Calculated properties

Q: What does PBE give for VMnP [P4/nmm] (+2% biaxial strain in the (110) plane)?
A: The magnetization M is 0.4 Bohr magnetons per atom.

Q: What does LDA give for ordered Si<sub>0.5</sub>Ge<sub>0.5</sub>O<sub>2</sub> [Pnc2, no. 30] (remark: doubtful: it includes the strain energy of another functional's geometry)?
A: The ΔH<sub>f</sub> is -2.5 eV per atom.

Task: estimate the MS2 result for Os4GeSi3 [R3].
Answer: computed smallest direct gap 0.571 eV

Task: estimate the GW (G0W0@PBE) result for ordered Sn<sub>0.5</sub>Ge<sub>0.5</sub>S<sub>0.25</sub>Se<sub>0.75</sub> [Pm, no. 6] (-2% biaxial strain in the (001) plane).
Answer: computed energy gap 0.4 eV

Task: estimate the PBE result for BC<sub>2</sub>N [P222<sub>1</sub>, no. 17] (-2.4% biaxial strain in the (010) plane, other dimensions held).
Answer: static ε<sub>r</sub> 7

Q: What does PBEsol give for GeSi<sub>7</sub>C<sub>7</sub>Sn [P3m1, no. 156]?
A: The DOS near E<sub>F</sub> (about ±0.4 eV) is 0.138 states/eV per atom.

Q: What does r²SCAN give for ordered Na<sub>0.5</sub>Li<sub>0.5</sub>NbO<sub>3</sub> [R3, no. 146] (+2% biaxial strain in the (0001) plane, other dimensions held)?
A: The hole effective mass (harmonic mean over directions) is 2.976 m₀.

Q: What does HSE06 give for Sr<sub>2</sub>CaMoO<sub>6</sub> [Fm-3m, no. 225] (at 8 GPa)?
A: The computed energy gap is 3.5 eV.
As measured, Sr2CaMoO6 (P21/c) at ambient pressure has an optical gap of 2.7 eV (at room temperature, from the onset of optical absorption).

Task: estimate the EAM (force field) result for MoCoAl<sub>10</sub> [R-3, no. 148] (+2.4% biaxial strain in the (0001) plane) (remark: doubtful: it relaxed to a cell whose proportions differ from the given one's by over 8%).
Answer: E<sub>strain</sub> 7.802 meV per atom and average in-plane stress (σ<sub>xx</sub> + σ<sub>yy</sub>)/2 (tensile > 0) 2.915 GPa

Q: What does PBE give for WC-type molybdenum monophosphide (+2% biaxial strain in the (10-10) plane)?
A: The lattice parameter c is 3.259 angstrom, the density is 7.077 g/cm³, the average nearest-neighbour interatomic distance is 2.473 angstrom, the minimum distance from Mo to its nearest neighbors is 2.473 angstrom, the d<sub>max</sub> from Mo to its first coordination shell is 2.491 angstrom and the lattice strain perpendicular to the (10-10) planes is -1.528 %.
Experiment gives unstrained MoP (P-6m2) a density of 7.2 g/cm³ (X-ray). Experiment gives unstrained MoP (WC type, hexagonal, P-6m2) a = 3.23, c = 3.207 Å.

Task: estimate the PBEsol result for WRu [R-3m, no. 166].
Answer: DOS near E<sub>F</sub> (about ±0.2 eV) 0.917 states/eV per atom and Fermi-surface average of v<sub>F</sub> 5.720 10⁵ m/s

Task: estimate the MS2 result for AgCuS [Cmcm].
Answer: atomic volume 18 Å³/atom
In the lab, it shows a volume of 18.00 Å³/atom (diffraction).